DFT results

AuNa2KO2 in Pnnm, orthorhombic / HSE06 / calculated VBM–CBM gap: 3.47 eV
ordered RbAl0.25Ga0.75Si0.5Ge0.5 in Imm2, orthorhombic, +0.8% uniaxial strain along [001] / HSE06 (remark: doubtful: the k-mesh, or the interpolation on it, may be too coarse) / calculated VBM–CBM gap: 0.60 eV
Sn3Ag2 in P-3m1, trigonal, on the lattice of Ag2In3 / PBEsol+SOC / calculated VBM–CBM gap: 0.00 eV
ordered In0.5Ga0.5As0.5P0.5 in P-4m2, tetragonal, +0.75% uniaxial strain along [001] / HISS / calculated VBM–CBM gap: 1.64 eV
niobium nitride (NbN) in Cm, monoclinic, on the lattice of WN / HSE06 / calculated VBM–CBM gap: 0.00 eV; vs measured: unstrained NbN (Fm-3m): band gap = 0 eV (a metal, no gap)
GaCo2LiSe4 in I-42m, tetragonal / PBEsol+SOC / calculated VBM–CBM gap: 0.41 eV
Y4TeSe3F4 in Cm, monoclinic / r²SCAN / calculated VBM–CBM gap: 1.52 eV
W4C3 in Cmmm, orthorhombic / SCAN+rVV10 / calculated VBM–CBM gap: 0.00 eV
NbTi2C in C2/m, monoclinic / HSE06 / calculated VBM–CBM gap: 0.00 eV
MoSnS4 in Cm, monoclinic, +4.5% biaxial strain in the (100) plane, other dimensions held / r²SCAN+rVV10 / calculated VBM–CBM gap: 0.00 eV
L12 Ir3Nb, +2.25% biaxial strain in the (001) plane / r²SCAN / calculated VBM–CBM gap: 0.00 eV
MgZnO2 in R-3m / HSE06 / calculated VBM–CBM gap: 4.44 eV; vs measured: Mg0.5Zn0.5O (alloy): band gap = 4.5 eV (film, metastable solid solution)
Sr4Te2BrCl3 in Cm / DD-r²SCANH / calculated VBM–CBM gap: 4.84 eV
ordered CdGe0.5Si0.5As2 in I-4, tetragonal, at 3 GPa / HISS / calculated VBM–CBM gap: 1.70 eV
Cu3Au-type Pt3Mn / PBEsol+DMFT / calculated VBM–CBM gap: 0.00 eV
indium(III) oxide (In2O3) in Pbcn, orthorhombic / HSE06 / calculated VBM–CBM gap: 2.53 eV; vs measured: In2O3 (Ia-3): optical gap = 3.7 eV